Calculated properties

formula  space group  case  method  remark  result  measured
Sr2FeOsO6  I4/m  -  r2SCAN+U  -  shear modulus 78 GPa; Young's modulus 204 GPa  -
(2 0 -1) monoclinic AlWO<sub>4</sub> surface  C2/m  -  r2SCAN meta-GGA  -  surface energy 1.00 J/m²  -
rhombohedral Y<sub>4</sub>FeAs<sub>4</sub>O  R-3m  -  r2SCAN+rVV10  -  energy of formation -1.81 eV per atom  -
Ac4NiMn3O12  I41/a  -  r2SCAN+U  -  energy of formation -2.93 eV per atom  -
CuO  Pm-3m  -  r2SCAN+U  -  energy of formation -0.40 eV per atom  CuO (C2/c): formation enthalpy -37.1 kcal/mol (298 K)
orthorhombic CrB  Cmcm  -  r2SCAN meta-GGA  -  bulk modulus 284 GPa  bulk modulus 269 GPa (powder, X-ray diffraction under hydrostatic compression)
orthorhombic Ti<sub>4</sub>C  Cmmm  -  r2SCAN meta-GGA  the magnetic order is undecided  largest atomic moment 0.19 μB; magnetisation 0.15 T; size of the spin polarisation at Fermi level 14 %; lead of parallel spins over the best other order 2 meV per magnetic atom  -
orthorhombic LaMgGaTe<sub>4</sub>  Ama2  -  r2SCAN+rVV10  -  volume 32.0 Å³ per atom  -
NiGaF5  P21/c  -  r2SCAN+U  -  volume 11.1 Å³ per atom  -
monoclinic Hf<sub>3</sub>MoAs<sub>6</sub>  P2<sub>1</sub>/m  non-spin-polarized  r2SCAN+rVV10  -  density 9.71 g/cm³; cohesive energy 5.16 eV/atom; states at Fermi level 0.291 per eV per atom  -
CrNiSi2  P4/mmm  -  r2SCAN meta-GGA  -  energy of formation -0.21 eV per atom  -
rhombohedral MgAl<sub>2</sub>SbAsSe<sub>4</sub>  R3m  -  vdW-DF3-opt2  -  energy of formation -0.74 eV per atom  -